compound & space group & theory & remark & result & lab value \\
\hline
Ba7CaTi20O36 & P1 & r2SCAN+U & - & highest magnetic moment on any atom 0.70 Bohr magnetons; spontaneous magnetization 0.06 T; min(E_non-FM) − EFM -45 meV per magnetic atom & - \\
triclinic GaI₈Ni₈O₄₈Pb₇ & #1 & HSE06 hybrid DFT & the magnetic order is undecided & highest magnetic moment on any atom 1.71 Bohr magnetons; spontaneous magnetization 0.09 T; min(E_non-FM) − EFM 0.0 meV per magnetic atom & - \\
monoclinic CoMoC₂O₄N₂H₈ & #14 & r2SCAN meta-GGA & the magnetic order is undecided & highest magnetic moment on any atom 2.54 Bohr magnetons; spontaneous magnetization 0.20 T; min(E_non-FM) − EFM -1 meV per magnetic atom & - \\
tetragonal Co₃Pd₅ & #123 & r2SCAN meta-GGA & - & highest magnetic moment on any atom 2.25 Bohr magnetons; spontaneous magnetization 0.84 T; Fermi-level spin polarization magnitude 64 %; min(E_non-FM) − EFM 19 meV per magnetic atom & - \\
Ni9O10 & P-1 & r2SCAN+U & the magnetic order is undecided & highest magnetic moment on any atom 1.66 Bohr magnetons; spontaneous magnetization 0.00 T; min(E_non-FM) − EFM -69 meV per magnetic atom & - \\
monoclinic NiPm₂ & #12 & r2SCAN meta-GGA & 4f moments left out; the magnetic order is undecided & highest magnetic moment on any atom 0.08 Bohr magnetons; spontaneous magnetization 0.07 T; Fermi-level spin polarization magnitude 12 % & - \\
Ho8Cr7TaO32 & I-42m & r2SCAN+U & 4f moments left out & highest magnetic moment on any atom 0.81 Bohr magnetons; spontaneous magnetization 0.13 T; min(E_non-FM) − EFM 4 meV per magnetic atom & - \\
MnIn31Te16S32 & Cm & r2SCAN+rVV10 & the magnetic order is undecided & highest magnetic moment on any atom 3.87 Bohr magnetons; spontaneous magnetization 0.02 T; min(E_non-FM) − EFM 0.0 meV per magnetic atom & - \\
Fe3Pd8 & C2/m & r2SCAN meta-GGA & - & highest magnetic moment on any atom 3.53 Bohr magnetons; spontaneous magnetization 0.90 T; Fermi-level spin polarization magnitude 50 %; min(E_non-FM) − EFM 39 meV per magnetic atom & - \\
tetragonal AlCuNi₆ & #123 & r2SCAN meta-GGA & - & highest magnetic moment on any atom 0.62 Bohr magnetons; spontaneous magnetization 0.39 T; Fermi-level spin polarization magnitude 50 %; min(E_non-FM) − EFM 42 meV per magnetic atom & - \\
tetragonal MgMn₂Ni₉ & #123 & r2SCAN meta-GGA & - & highest magnetic moment on any atom 3.51 Bohr magnetons; spontaneous magnetization 1.02 T; Fermi-level spin polarization magnitude 33 %; min(E_non-FM) − EFM 8 meV per magnetic atom & - \\
triclinic Ca₃Co₁₆GaO₃₂ & #1 & r2SCAN+U & - & highest magnetic moment on any atom 1.85 Bohr magnetons; spontaneous magnetization 0.00 T & - \\
rhombohedral CaCo₉Lu₂ & #166 & r2SCAN meta-GGA & - & highest magnetic moment on any atom 1.99 Bohr magnetons; spontaneous magnetization 0.91 T; Fermi-level spin polarization magnitude 58 %; min(E_non-FM) − EFM 95 meV per magnetic atom & - \\
hexagonal S₁₆ScW₇ & #187 & HSE06+D3 & the magnetic order is undecided & highest magnetic moment on any atom 0.34 Bohr magnetons; spontaneous magnetization 0.00 T & - \\
ScZr4Te4 & I4/m & r2SCAN+rVV10 & - & highest magnetic moment on any atom 0.33 Bohr magnetons; spontaneous magnetization 0.07 T; Fermi-level spin polarization magnitude 3 % & - \\
triclinic Li₂NiO₈W₂ & #2 & r2SCAN+U & - & highest magnetic moment on any atom 1.71 Bohr magnetons; spontaneous magnetization 0.00 T; min(E_non-FM) − EFM -4 meV per magnetic atom & ordered moment = 1.8 μB (for Ni, at 1.5 K, by neutron diffraction, on a powder) \\
cubic Ba₂NiO₆U & #225 & r2SCAN meta-GGA & the magnetic order is undecided & highest magnetic moment on any atom 1.62 Bohr magnetons; spontaneous magnetization 0.00 T; min(E_non-FM) − EFM 0.0 meV per magnetic atom & - \\
orthorhombic BaIrO₂ & #63 & r2SCAN meta-GGA & the magnetic order is undecided & highest magnetic moment on any atom 0.18 Bohr magnetons; spontaneous magnetization 0.00 T; Fermi-level spin polarization magnitude 0.00 %; min(E_non-FM) − EFM -1 meV per magnetic atom & - \\
orthorhombic Co₂Ge₃Sc₃ & #63 & r2SCAN meta-GGA & - & highest magnetic moment on any atom 1.07 Bohr magnetons; spontaneous magnetization 0.00 T; Fermi-level spin polarization magnitude 0.00 %; min(E_non-FM) − EFM -7 meV per magnetic atom & - \\
monoclinic Cu₈O₂₄PdSr₁₅ & #5 & r2SCAN+U & the magnetic order is undecided & highest magnetic moment on any atom 1.14 Bohr magnetons; spontaneous magnetization 0.03 T & - \\
orthorhombic Al₄GdMn & #51 & r2SCAN meta-GGA & - & highest magnetic moment on any atom 7.18 Bohr magnetons; spontaneous magnetization 0.58 T; Fermi-level spin polarization magnitude 69 %; min(E_non-FM) − EFM -64 meV per magnetic atom & - \\
triclinic Ga₁₅Ge₄MoSb₈Te₄ & #1 & r2SCAN+rVV10 & - & highest magnetic moment on any atom 1.84 Bohr magnetons; spontaneous magnetization 0.00 T; min(E_non-FM) − EFM -4 meV per magnetic atom & - \\
orthorhombic Ca₃Hg & #62 & r2SCAN+rVV10 & the magnetic order is undecided & highest magnetic moment on any atom 0.11 Bohr magnetons; spontaneous magnetization 0.00 T; Fermi-level spin polarization magnitude 54 % & - \\
tetragonal Cr₂Rh₃ & #139 & r2SCAN meta-GGA & - & highest magnetic moment on any atom 2.74 Bohr magnetons; spontaneous magnetization 0.00 T; Fermi-level spin polarization magnitude 0.00 %; min(E_non-FM) − EFM -235 meV per magnetic atom & - \\
Cu3Au-type MnPd₃ & - & r2SCAN meta-GGA & the magnetic order is undecided & highest magnetic moment on any atom 4.18 Bohr magnetons; spontaneous magnetization 0.00 T; Fermi-level spin polarization magnitude 0.00 %; min(E_non-FM) − EFM -4 meV per magnetic atom & MnPd3 (tetragonal, I4/mmm): ordered moment = 4.1 μB (for Mn, 77 K) \\
thiospinel NiRh₂S₄ & - & r2SCAN meta-GGA & the magnetic order is undecided & highest magnetic moment on any atom 0.62 Bohr magnetons; spontaneous magnetization 0.00 T; Fermi-level spin polarization magnitude 0.00 %; min(E_non-FM) − EFM -7 meV per magnetic atom & - \\
rhombohedral sodium hexabromorhenate(IV) & #148 & r2SCAN+rVV10 & - & highest magnetic moment on any atom 1.99 Bohr magnetons; spontaneous magnetization 0.00 T; min(E_non-FM) − EFM -9 meV per magnetic atom & - \\
triclinic Mo₇O₅₆P₁₆Ru & #2 & r2SCAN+U & the magnetic order is undecided & highest magnetic moment on any atom 1.15 Bohr magnetons; spontaneous magnetization 0.09 T; min(E_non-FM) − EFM -1 meV per magnetic atom & - \\
cadmium ferrite (CdFe₂O₄) & - & r2SCAN+U & - & highest magnetic moment on any atom 4.02 Bohr magnetons; spontaneous magnetization 0.00 T; min(E_non-FM) − EFM -19 meV per magnetic atom & - \\
monoclinic Bi₇MoS₄₈Sb₂₄ & #8 & r2SCAN+rVV10 & the magnetic order is undecided & highest magnetic moment on any atom 1.86 Bohr magnetons; spontaneous magnetization 0.02 T; min(E_non-FM) − EFM 0.0 meV per magnetic atom & - \\
rhombohedral Fe₃Te₄ & #148 & r2SCAN meta-GGA & - & highest magnetic moment on any atom 2.68 Bohr magnetons; spontaneous magnetization 0.51 T; Fermi-level spin polarization magnitude 43 %; min(E_non-FM) − EFM 5 meV per magnetic atom & - \\
BaRuTeO6 & P312 & r2SCAN meta-GGA & the magnetic order is undecided & highest magnetic moment on any atom 1.16 Bohr magnetons; spontaneous magnetization 0.00 T; min(E_non-FM) − EFM -1 meV per magnetic atom & - \\